Compound & Space group & Functional & Remark & Result & observed \\
\hline
calcite-type manganese(II) carbonate & - & revPBE & in its own antiferromagnetic order & net moment 0.0 μB/atom & - \\
CsCuZrS3 & Cmcm & HSE06+D3 & - & volume 23 Å³/atom & - \\
HfAu$_3$ & Pmmn, No. 59 & revTPSS & - & volume 18 Å³/atom & - \\
Ce$_7$Ni$_3$ & P6$_3$mc, No. 186 & r2SCAN+D4 & - & energy of formation -0.1 eV/atom & - \\
Tl$_2$Hg$_3$Se$_4$ & C2/c, No. 15 & rev-vdW-DF2 & - & energy of formation -0.2 eV/atom & - \\
tetragonal thallium monosulfide & I4/mcm, No. 140 & r2SCAN+D4 & - & energy of formation -0.3 eV/atom & formation enthalpy = -52.72 kJ/mol (298 K) \\
zircon-type terbium vanadate & - & PBE+D3 & - & lattice constant a 7.175 Å; lattice constant c 6.305 Å & a = 7.177, c = 6.326 Å (powder) \\
scheelite-type strontium tungstate & - & r2SCAN & of the electrons alone, at long wavelengths & refractive index 1.83; birefringence 0.00874 & refractive index = 1.9157 (scheelite, single crystal, at 435.8 nm, along c, minimum deviation prism) \\
Ni$_2$ZrAl & Fm$\bar{3}$m, No. 225 & vdW-DF-cx & - & lattice constant a 6.072 Å & a = 6.123 Å (Cu2MnAl type) \\
LuNi & Pnma & PET-OMat (a learned potential that was trained on PBE), at its own relaxed structure and not DFT's & - & energy of formation -0.5 eV/atom & formation enthalpy = -94.59 kJ/mol, or -0.4902 eV/atom (powder, high-temperature direct synthesis calorimetry) \\
MgCu2-type ZrZn$_2$ & - & RPBE & - & longitudinal speed of sound 4.98 km/s; transverse speed of sound 2.90 km/s; Debye temperature 370 K & Debye temperature = 327 K (cubic Laves, MgCu2 type, calorimetric, low-temperature heat capacity) \\
tungsten & - & r2SCAN+rVV10 & - & isotropic shear modulus 166 GPa; isotropic Young's modulus 427 GPa; isotropic Poisson's ratio 0.283; elastic constant C11 568 GPa; elastic constant C12 208 GPa; elastic constant C13 208 GPa & shear modulus = 161 GPa (approximate value), Young's modulus = 410 GPa (wire), Poisson's ratio = 0.28 (wire), C11 = 501 GPa (bcc), C12 = 198 GPa (bcc) \\